First-principles data

## beta-YPS [C2/m]
PET-OMat-S+D3(BJ) (machine-learned potential) results
volume: 13.1 Å³/atom
lab value: volume = 12.91 Å³/atom (100 K, diffraction)

## fluorite-type CoSi2 [Fm-3m], -0.8% biaxial strain in the (110) plane
GFN1-xTB (tight binding) results
volume: 13.6 Å³/atom
lab value: unstrained CoSi2 (Fm-3m): volume = 12.87 Å³/atom (diffraction)

## Al3Ga2InP6 [Cm], uniaxial [001] strain of -1.6%
PBEsol results
volume: 21.0 Å³/atom

## nordenskiöldine (B2CaO6Sn), pressurized to 4 GPa
PET-OMAD-S (machine-learned potential) results
volume: 10.6 Å³/atom
lab value: B2CaO6Sn (R-3) at ambient pressure: volume = 10.96 Å³/atom (diffraction)

## diantimony tritelluride [R-3m], biaxial ε∥ = +1%, (0001) plane
PET-OMat-S+D3(BJ) (machine-learned potential) results
volume: 32.0 Å³/atom
lab value: unstrained Sb2Te3 (R-3m): volume = 31.97 Å³/atom (302 K, diffraction)

## GaNi2Al [Fm-3m]
r2SCAN results
volume: 11.8 Å³/atom

## Cd4CuEu [P-62m]
PBE+U results
volume: 23.3 Å³/atom

## Er2GdOsGe3 [Cmcm]
PBE+U results
volume: 20.9 Å³/atom